Within DFT (PBEsol), TaNbN (P3m1, No. 156) (+0.5% [0001] uniaxial strain) is found to have a mean atomic volume of 13.3 A^3/atom.

Within DFT (r2SCAN), Pb₂SnZrO₆ (Fm-3m, No. 225) is found to have a mean atomic volume of 13.9 A^3/atom.

CuAu-I ordered InGaAs₂ (P-4m2, No. 115) was studied in DFT (PBEsol), where its mean atomic volume equals 25.4 A^3/atom.

Hf₂S₂SeTe (P3m1, No. 156) was studied in PBE+D3(BJ), where its mean atomic volume equals 23.8 A^3/atom.

BiSbS₃ (Immm, No. 71) was studied in DFT (r2SCAN), where its mean atomic volume equals 25.4 A^3/atom.

Within DFT (PBE), Pt₂CuAl (P4/mmm, No. 123) is found to have a mean atomic volume of 14.1 A^3/atom.

Sr2HfTiO6 (P4/mmm) (-0.5% uniaxial strain along [100]) was studied in DFT (r2SCAN), where its mean atomic volume equals 12.9 A^3/atom.

Experimentally, Cd (P63/mmc) has a volume of 21.59 Å³/atom (diffraction). Within PW91, hcp cadmium is found to have a mean atomic volume of 22.7 A^3/atom.

Within DFT-LDA, Na₆SbBi (P-6m2, No. 187) (+1% [0001] uniaxial strain) is found to have a mean atomic volume of 28.4 A^3/atom.

Pb₂ZrNbO₆ (P4/mmm, No. 123) (+2.4% [100] uniaxial strain) was studied in DFT (PBEsol), where its mean atomic volume equals 13.8 A^3/atom.

Zr₂Rh (I4/mcm, No. 140) was studied in PET-OMat-S (machine-learned potential), where its mean atomic volume equals 20.1 A^3/atom.

Co₅Pd₃ (C2/m, No. 12) was studied in MEAM (force field), where its mean atomic volume equals 12.7 A^3/atom.

Within PET-OMat-S (machine-learned potential), Hf2ZrTaO8 (Amm2) is found to have a mean atomic volume of 11.1 A^3/atom.

Measurements on Si (Fd-3m) find a volume of 20.02 Å³/atom (diffraction). Within LAK, β-tin silicon is found to have a mean atomic volume of 14.9 A^3/atom.

In experiments on BAs (F-43m), the volume is 13.63 Å³/atom (diffraction). cubic boron arsenide was studied in r2SCAN+D3(BJ)-ATM, where its mean atomic volume equals 13.6 A^3/atom.

SiGe (P-6m2) was studied in DFT (PBE), where its mean atomic volume equals 21.9 A^3/atom.

Within DFT (PBE), SnGeSi6 (P1) (P1 order with 67% unlike pairs) is found to have a mean atomic volume of 22.5 A^3/atom.

Within DFT (r2SCAN), calcium digermanide (P6₃mc, No. 186) is found to have a mean atomic volume of 23.5 A^3/atom.

Within PET-OMAD-S (machine-learned potential), In₃Al₃N₅P (P3m1, No. 156) ((0001) plane strained biaxially by +2.4%) is found to have a mean atomic volume of 14.4 A^3/atom.

Experimentally, W (Im-3m) has a volume of 15.85 Å³/atom (diffraction). Within GFN1-xTB (tight binding), face-centered cubic tungsten is found to have a mean atomic volume of 16.9 A^3/atom.

Experiment gives WB4 (P63/mmc) a volume of 7.42 Å³/atom (diffraction). Within DFT (r2SCAN), tungsten tetraboride (Immm, No. 71) is found to have a mean atomic volume of 8.5 A^3/atom.

In experiments on AgNO3 (Pbca), the volume is 12.97 Å³/atom (diffraction). silver nitrate (R-3c, No. 167) was studied in DFT (PBEsol), where its mean atomic volume equals 12.7 A^3/atom.

Ga₂AlAs₃ (Cm, No. 8) (ordered, space group Cm, 44% unlike pairs) was studied in DFT (PBE), where its mean atomic volume equals 23.7 A^3/atom.

Experiment gives unstrained Si3N4 (P31c) a volume of 10.49 Å³/atom (diffraction). alpha-silicon nitride (P31c, No. 159) ((0001) plane strained biaxially by +3%) was studied in SevenNet-l3i5 (machine-learned potential), where its mean atomic volume equals 11.2 A^3/atom.